Computed values

Within DFT-LDA, rhombohedral Co3PO8 (R-3m) (at a pressure of 20 GPa) is found to have a net magnetic moment of 0.16 μB per atom.
cubic Fe7Ru (Fm-3m) was studied in r2SCAN+rVV10, where its net magnetic moment equals 2.66 μB per atom.
Within rVV10, monoclinic C6H8N2O2Te (P21/c) is found to have a mean distance from the Te site to its 4 nearest neighbours of 1.954 Å.
HfTiS4 (I-4) was studied in GGA-PBEsol (remark: doubtful), where its volume equals 26.0 Å³ per atom.
orthorhombic CuAu5In2 (Pmm2) (-1% (010) biaxial strain) was studied in GGA-PBEsol, where its volume equals 17.2 Å³ per atom.
AuAgGa2 (Cmcm) was studied in HSE, where its volume equals 17.7 Å³ per atom.
GdVO3 (Pm-3m) (on the lattice of PrVO3) was studied in r²SCAN (remark: doubtful), where its largest spin moment on one atom equals 6.730 μB.
UV2 (Fd-3m) was studied in PBEsol+SOC, where its volume equals 15.6 Å³ per atom.
Within PET-OMat-S (machine-learned potential), Ge3STe2 (Cm) is found to have a formation energy of -0.12 eV per atom.
Within GGA-PBEsol, Na2LaSbSe4 (P2/m) is found to have a density of 4.867 g/cm³, a mean distance to the nearest neighbour of 2.930 Å, a lattice constant a of 7.298 Å, a lattice constant b of 4.216 Å, a lattice constant c of 7.321 Å and a β of the conventional cell of 109.5 °.
tetragonal C5H12O4 (I-4) was studied in r2SCAN+rVV10, where its volume equals 7.2 Å³ per atom. In the lab, it shows a volume of 7.49 Å³/atom (15 K, diffraction).
Within r²SCAN, rhombohedral FeZnZr2O6 (R3) (remark: doubtful) is found to have a hole mass (harmonic mean over directions) of 5.345 m_e.